With GFN1-xTB (tight binding), we obtain for 2H-SiC (-0.8% biaxial strain parallel to (0001)) a strain energy of 2.251 meV atom⁻¹ and a mean in-plane stress σ∥ (positive = tensile) of -4.037 GPa. Calculations on intermetallic Mg₄RhAu₃ (#229) with DFT-r2SCAN yield a cell volume per atom of 16.6 A^3/atom. With r²SCAN+D3(BJ), we obtain for CaC₂-I (#139) (under 20 GPa) a cell volume per atom of 12.7 A^3/atom. Measurements on CaC2 (P-1) at ambient pressure find a volume of 16.32 Å³/atom (diffraction). With DFT-r2SCAN, we obtain for LaAlGe (lanthanum aluminum germanide) (#109) (remark: doubtful) a density of electronic states g(E) within roughly 0.2 eV on either side of the Fermi level of 0.190 states/eV per atom. With GW (G₀W₀@LDA), we obtain for rock-salt NaBr a calculated lowest direct bandgap of 6.545 eV. As measured, NaBr (Fm-3m) has a band gap of 7.1 eV. With DFT-r2SCAN, we obtain for Ga₂AlN₃ (gallium aluminum nitride) (#119) a harmonic average of the effective mass of holes over crystal directions of 0.489 m0. With PBEsol on HSE06 bands + SOC, we obtain for Ga₂AlBN₄ (#111) a mean mobility of electrons over crystal directions at 300 K of 883.3 cm²/(V s), a basal-plane electron mobility at 300 K of 859.2 cm²/(V s), a μe,∥c (300 K) of 931.5 cm²/(V s), a mean mobility of electrons parallel to the strained plane at T = 300 K of 859.2 cm²/(V s), an electron mobility μe normal to the strain plane at 300 K of 931.5 cm²/(V s) and a direction-averaged hole drift mobility at 300 K of 74.09 cm²/(V s). With HSE06@PBE, we obtain for InAl₂N₃ (indium aluminum nitride) (#119) a calculated lowest direct bandgap of 2.933 eV.